Computed values

compound	space group	system	lab value	theory	remark	result
B2 HfRu	Pm-3m	-	volume = 16.90 Å³/atom (diffraction)	r2SCAN	-	mean atomic volume 16.9 Å^3/atom
gallium aluminum nitride (GaAl2N3)	P3m1	-	-	rSCAN	-	mean atomic volume 10.7 Å^3/atom
Ru-Ti compound RuTi	Pm-3m	cell parameters taken from RuAl	-	r2SCAN	-	λep 0.131; electron mean free path at 300 K 40.86 nm
sodium aluminum silicide (NaAlSi)	P4/nmm	at 4 gigapascals	NaAlSi (P4/nmm) at ambient pressure: volume = 21.03 Å³/atom (diffraction)	PET-OMAD-S (machine-learned potential)	-	mean atomic volume 18.8 Å^3/atom
Pt	-	biaxially strained by -3% in the (001) plane	unstrained Pt (Fm-3m): volume = 15.08 Å³/atom (diffraction)	GFN1-xTB (tight binding)	-	mean atomic volume 17.2 Å^3/atom
B1 NaI	-	-	band gap = 5.9 eV (rock salt, mostly low-temperature values)	r2SCAN	-	calculated bandgap energy 4.53 eV
Ag-In-Sn compound Ag2InSn	P4/mmm	-	-	r2SCAN+rVV10+SOC	-	mean atomic volume 20.6 Å^3/atom
rhombohedral Al4C3	-	at 15 gigapascals	Al4C3 (R-3m) at ambient pressure: bulk modulus = 233 GPa	PET-OMAD-S (machine-learned potential)	-	bulk modulus K 219 GPa
A15 W3Si	Pm-3n	-	-	PBEsol	-	mean atomic volume 14.7 Å^3/atom
hcp Cd	P63/mmc	at 2 gigapascals	-	PET-OMat-S (machine-learned potential)	without LO-TO splitting	highest-frequency Γ mode without LO–TO splitting 129 1/cm
Ga3N2Sb	I-4m2	-	-	LDA	-	density of states N(E) averaged over approximately EF ± 0.2 eV 0.378 states/eV per atom
aluminum arsenide (AlAs)	-	+1% uniaxial strain parallel to [001]	unstrained AlAs (F-43m): volume = 22.67 Å³/atom (diffraction)	PET-MAD-S 1.6 (machine-learned potential)	-	mean atomic volume 23.0 Å^3/atom
Ca-Bi compound Ca2Bi	I4/mmm	-	-	PET-OMAD-S (machine-learned potential)	-	bulk modulus K 32 GPa
potassium indium selenide (KInSe2)	I4/mcm	-	KInSe2 (C2/c): band gap = 2.71 eV (film, UV/visible spectroscopy)	PBEsol	-	calculated bandgap energy 1.67 eV
IrO2	P42/mnm	-	density = 11.72 g/cm³ (tetragonal), a = 4.49, c = 3.14 Å (rutile)	PBEsol	-	ρ 11.70 g/cm^3; avg. NN distance rNN 1.959 Å; lattice constant a 4.485 Å; unit-cell parameter c 3.165 Å; average distance from the Ir site to its 6 nearest neighbors 1.982 Å
powellite (MoCaO4)	-	-	C44 = 36.8 GPa (powellite, single crystal, 298 K), Poisson's ratio = 0.291 (293 K, Hill average from single-crystal elastic constants), longitudinal speed of sound = 5.601 km/s (tetragonal, single crystal, 298 K, Hill average of single-crystal constants, adiabatic, ultrasonic pulse), transverse speed of sound = 3.066 km/s (tetragonal, single crystal, 298 K, Hill average of single-crystal constants, adiabatic, ultrasonic pulse), Debye temperature = 432.8 K (298 K, from elastic constants, Hill average from single-crystal elastic constants, ultrasonic pulse)	PBEsol	-	elastic stiffness constant C44 33.00 GPa; VRH Poisson's ratio 0.306; longitudinal wave velocity of the polycrystalline aggregate 5.498 km/s; speed of sound (shear waves, polycrystal) 2.905 km/s; Debye temperature from elastic wave velocities 413.4 K
Ag-In compound AgIn	P-3m1	-	-	PBEsol	doubtful: the cell is unstable against strain in DFT	elastic stiffness constant C11 73.97 GPa; elastic stiffness constant C12 63.02 GPa; elastic stiffness constant C13 61.64 GPa; elastic stiffness constant C33 107.3 GPa; elastic stiffness constant C44 -21.93 GPa
Ru-Al compound RuAl	P63/mmc	-	RuAl (Pm-3m): shear modulus = 106 GPa (polycrystal, experimental column of Table 8); RuAl (B2, Pm-3m): Young's modulus = 267 GPa	PET-OMAD-S (machine-learned potential)	-	shear modulus (VRH average) 54.68 GPa; Young's modulus (Voigt–Reuss–Hill average) 148.8 GPa; elastic stiffness constant C11 232.3 GPa; elastic stiffness constant C12 139.1 GPa; elastic stiffness constant C13 139.8 GPa; elastic stiffness constant C33 308.9 GPa
cristobalite-type BPO4	I-4	under biaxial strain of +1.5% in the (001) plane, other dimensions fixed	-	r2SCAN	doubtful	directionally averaged hole effective mass (harmonic mean) 3.692 m_0
Rh-Ag compound RhAg	P3m1	-	-	PBEsol	-	resistivity ρ at 300 K 12.8 μΩ cm
indium phosphide (InP)	-	at 6 gigapascals	InP (F-43m) at ambient pressure: volume = 25.03 Å³/atom (diffraction)	GFN1-xTB (tight binding)	-	mean atomic volume 24.8 Å^3/atom
L11 CuPt	R-3m	biaxially strained by +1% in the (0001) plane	-	r2SCAN	-	mean carrier speed at the Fermi energy 7.690 10⁵ m/s; orientationally averaged unscreened plasma frequency 7.006 eV; bare in-plane plasma frequency ωp,ab 7.854 eV; bare c-axis plasma frequency ωp,c 4.886 eV; (ρλ)_avg over directions 8.438 10⁻¹⁶ Ω m²; product of resistivity and electron mean free path in the ab plane 6.770 10⁻¹⁶ Ω m²
rock-salt RbH	Fm-3m	-	optical gap = 4.91 eV (at an unstated temperature, by optical transmission)	HSE06@PBE	-	calculated bandgap energy 3.86 eV
ordered Cs0.5Rb0.5H	P4/mmm	-	-	PBE+D4	-	mean atomic volume 29.3 Å^3/atom
rocksalt MgS	Fm-3m	biaxially strained by +1% in the (001) plane	-	PBE+D3(BJ)	-	strain energy 2.054 meV per atom; direction-averaged in-plane stress σip (positive for tension) 1.760 GPa
titanium molybdenum nitride (TiMoN)	I-4m2	-	-	PBEsol	-	bulk modulus K 238 GPa
Ir-Rh-Al compound IrRhAl2	P4/mmm	m/n superlattice, m = 1, n = 1	-	PBEsol	-	ρ 10.95 g/cm^3; avg. NN distance rNN 2.576 Å; lattice constant a 2.980 Å; unit-cell parameter c 5.965 Å; mean Ir–neighbor distance (8 nearest neighbors) 2.592 Å; mean Rh–neighbor distance (8 nearest neighbors) 2.571 Å
Nb-W-Mo compound NbWMo2	Fm-3m	-	-	PBEsol	-	bulk modulus K 268 GPa
gold nickel silicide (AuNi2Si)	Fm-3m	-	-	PBEsol	without LO-TO splitting	highest-frequency Γ mode without LO–TO splitting 226 1/cm
cesium platinum carbide (Cs2PtC2)	P-3m1	-	-	PET-OMAD-S (machine-learned potential)	-	bulk modulus K 38 GPa
Ta-Nb compound TaNb2	I4/mmm	-	-	MACE-MPA-0 (machine-learned potential)	-	heat of formation 0.00 eV per atom
AlB2-type HfB2	P6/mmm	at 5 GPa	-	PBEsol	-	density of states N(E) averaged over approximately EF ± 0.2 eV 0.097 states/eV per atom; orientationally averaged unscreened plasma frequency 4.778 eV; bare in-plane plasma frequency ωp,ab 4.868 eV; bare c-axis plasma frequency ωp,c 4.592 eV; (ρλ)_avg over directions 21.48 10⁻¹⁶ Ω m²; product of resistivity and electron mean free path in the ab plane 20.67 10⁻¹⁶ Ω m²